With HSE06, we obtain for MoHfGe4 (space group C2/m) an average volume per atom of 16.3 Å3/atom.
With DD-RSH-CAM, we obtain for antimony(III) oxyfluoride (space group P21) a calculated direct gap Eg,dir of 5.558 eV.
Calculations on MgAl2GeO6 (space group R3) with AM05 yield an average volume per atom of 9.2 Å3/atom.
With PBEsol, we obtain for KNaSn2Br6 (space group R3) a bulk elastic modulus of 19 GPa.
With HSE06, we obtain for YZn2Ga2 (space group I4/mmm) a DOS near EF (about ±0.2 eV) of 0.175 states/eV per atom, a polycrystalline shear modulus in the Voigt-Reuss-Hill approximation of 47.66 GPa, a Young's modulus (Voigt–Reuss–Hill average) of 119.2 GPa, an elastic tensor component C11 of 135.4 GPa, an elastic tensor component C12 of 36.90 GPa and an elastic tensor component C13 of 58.92 GPa.
Calculations on BaKSeBr (space group P4/mmm) with M06-2X yield a calculated direct gap Eg,dir of 5.200 eV.
With SevenNet-0 (machine-learned potential), we obtain for Rh3CuAl4 (space group P4/mmm) an average volume per atom of 13.5 Å3/atom.
Calculations on In2Ag3Au (space group Amm2) with LDA yield a DOS near EF (about ±0.2 eV) of 0.301 states/eV per atom.
Calculations on Sn4Ga2Au2SrBa (space group Amm2) with r²SCAN yield a crystallographic density Dx of 7.944 g/cm3, an average nearest-neighbor distance ⟨dNN⟩ of 2.853 Å, a lattice parameter a of 6.779 Å, a b of 6.759 Å, a c-axis length of 11.25 Å and a mean Au-site bond distance (CN = 5) of 2.765 Å.
Calculations on Sc3RbK2Se6 (space group Cm) with PBEsol yield a static dielectric constant of 15.3.
Calculations on orthorhombic zinc tin nitride (space group Pna21) with PBEsol yield a formation enthalpy of -0.06 eV per atom.
Calculations on PbPdF6 (space group R-3) (+2% biaxial strain in the (0001) plane, other dimensions held) with MS2 yield a calculated direct gap Eg,dir of 2.522 eV.
With PBEsol, we obtain for TiGe3C4 (space group R3m) a formation enthalpy of 0.29 eV per atom.
With LAK, we obtain for AlCu2Ti (space group F-43m) a DOS near EF (about ±0.2 eV) of 0.539 states/eV per atom and an avg. Fermi velocity vF of 3.639 10⁵ m/s.
With PET-OMat-S (machine-learned potential), we obtain for Cu2ScInO2Te2 (space group P4mm) (at 10 GPa) (remark: without LO-TO splitting) a highest optical phonon frequency at Γ of 541 cm^-1.
With rVV10, we obtain for Bi2BaTe4 (space group R-3m) a formation enthalpy of -0.63 eV per atom.
Calculations on Hg2KBSe2S2 (space group Pmn21) with r²SCAN yield a bulk elastic modulus of 41 GPa.
With LDA, we obtain for PbSnSrRb2Se4 (space group Cm) a me* of 0.30 m0.
With PBEsol, we obtain for Ga4Ca3Sr3As8 (space group C2) an average volume per atom of 25.0 Å3/atom.
Calculations on CuMg2AlTe4 (space group I-42m) with r²SCAN yield an average volume per atom of 30.5 Å3/atom.
With PBEsol, we obtain for BaNa2O2 (space group P-3m1) an elastic tensor component C33 of 96.08 GPa, an elastic tensor component C44 of 41.75 GPa, an isotropic Poisson ratio (VRH) of 0.256, a speed of sound (longitudinal, polycrystalline) of 5.043 km/s, a transverse wave speed cT in a polycrystalline solid of 2.889 km/s and a θD from elastic constants of 373.8 K.
Calculations on ScPt2Si2 (space group C2/m) with HSE12 yield a calculated bandgap energy of 0.00 eV.
With PBEsol, we obtain for KNbO3 (space group Amm2) (+1.2% biaxial strain in the (001) plane) an average volume per atom of 13.1 Å3/atom. Experiment gives unstrained KNbO3 (Amm2) a volume of 12.94 Å³/atom (diffraction).
Calculations on Al2PtRh (space group Cmmm) with r²SCAN yield a DOS near EF (about ±0.2 eV) of 0.289 states/eV per atom, an avg. Fermi velocity vF of 7.973 10⁵ m/s, a Drude ħω_p (rms average over x, y and z) of 6.555 eV and an orientationally averaged ρλ figure of merit of 11.13 10⁻¹⁶ Ω m².